AsGaIn₄P₄ [Imm2, no. 44] | DFT (PBEsol) (remark: without LO-TO splitting) | ω_max(Γ) 336 cm⁻¹
AlAsInP [P4̄m2, no. 115] | DSH | calculated band gap 2.07 eV
BrClCuLi₄N [Imm2, no. 44], (010) biaxial strain, ε = +1% | r2SCAN meta-GGA | lattice parameter along the a axis 3.685 angstrom | lattice constant b 6.079 angstrom | cell length c 11.86 angstrom | volumetric mass density 2.758 g/cm³ | average nearest-neighbor distance 2.106 angstrom | shortest Li–neighbor distance in the first coordination shell 1.978 angstrom
CdGaScSe₂Te₂ [C2, no. 5] | DFT-LDA | m_e* 0.64 mₑ
AlGaO₆W [P3̄1c, no. 163] | r2SCAN meta-GGA | V/N 9.9 Å^3/atom
CdPb₄STe₄ [R3̄m, no. 166], +1.6% (0001) biaxial strain, out-of-plane dimension fixed | HSE06 hybrid DFT | lowest optical-branch frequency at the BZ center (negative for an imaginary mode) -28.42 cm⁻¹
CrMn₂Ni [Fm3̄m, no. 225], (001) biaxial strain, ε = +2.4% | DFT (PBEsol) (remark: doubtful) | lowest optical-branch frequency at the BZ center (negative for an imaginary mode) 211.7 cm⁻¹
PbGeO4 [Pnc2] | DFT (PBEsol) | bulk modulus B 148 GPa
Co₂NbSi₃ [P4̄m2, no. 115] | PET-OMat-S (machine-learned potential) (remark: without LO-TO splitting) | ω_max(Γ) 359 cm⁻¹
NbSSe₃W [P3m1, no. 156] | optPBE-vdW (remark: without LO-TO splitting) | ω_max(Γ) 382 cm⁻¹
ordered InP₀.₈Sb₀.₂ [I4̄, no. 82] | r2SCAN meta-GGA | m_e* 0.06 mₑ
AsGa₂In₃P₄ [Imm2, no. 44] | PET-MAD-S 1.6 (machine-learned potential) (remark: without LO-TO splitting) | ω_max(Γ) 358 cm⁻¹
AlB₂N₃ [P6₃mc, no. 186] | DD-r²SCANH | calculated band gap 6.01 eV
CdK₂Se₄Si [I4̄, no. 82] | DFT (PBEsol) | lowest optical-branch frequency at the BZ center (negative for an imaginary mode) 35.94 cm⁻¹ | one-third of the trace of the high-frequency dielectric tensor 5.203 | long-wavelength refractive index n_∞ averaged over polarisation directions 2.281 | birefringence (n_e − n_o) -0.113
AlAs₆GaIn₄ [P3m1, no. 156] | optB88-vdW | formation energy per atom -0.29 eV/atom
GaSbO4 [P21/c] | HSE12s | calculated band gap 3.92 eV
NbVN2 [Imm2], +2.4% uniaxial strain along [001] | r2SCAN meta-GGA | V/N 9.9 Å^3/atom
Sc4In2C [I4/mmm] | r²SCAN+rVV10 | electronic density of states near the Fermi level (within about 0.2 eV) 0.663 states/eV per atom
L12 Rh₃Ta, +2.25% shear deformation between [110] and [001] | TM | electronic density of states near the Fermi level (within about 0.2 eV) 0.506 states/eV per atom | average band velocity magnitude at E_F 5.336 10⁵ m/s | E_strained − E_unstrained 4.881 meV atom⁻¹ | σ_shear 4.805 GPa
Sc3Co [P63/mmc], on the lattice of Sc3Sn | r2SCAN meta-GGA (remark: doubtful: the run may have ended in a false, metastable or unconverged electronic or spin state) | spin polarisation near the Fermi level -12.31 % | maximum atom-resolved spin moment 2.113 μB
Ni₃Sb [P6₃/mmc, no. 194] | PBEsol+SOC | V/N 12.5 Å^3/atom [observed: Ni3Sb (Pmmn): volume = 13.02 Å³/atom (diffraction)]
CaSn₄ [I4/mmm, no. 139] | LAK | V/N 32.5 Å^3/atom
hafnium trisulphide [P2₁/m, no. 11], uniaxial [010] strain of -1.5% | r²SCAN+D3(BJ) | first-shell Hf bond distance (max.) 2.703 angstrom | avg. transverse strain ε_T 0.355 %
BeHg₂O₃ [Imm2, no. 44] | DFT (PBEsol) (remark: without LO-TO splitting) | ω_max(Γ) 721 cm⁻¹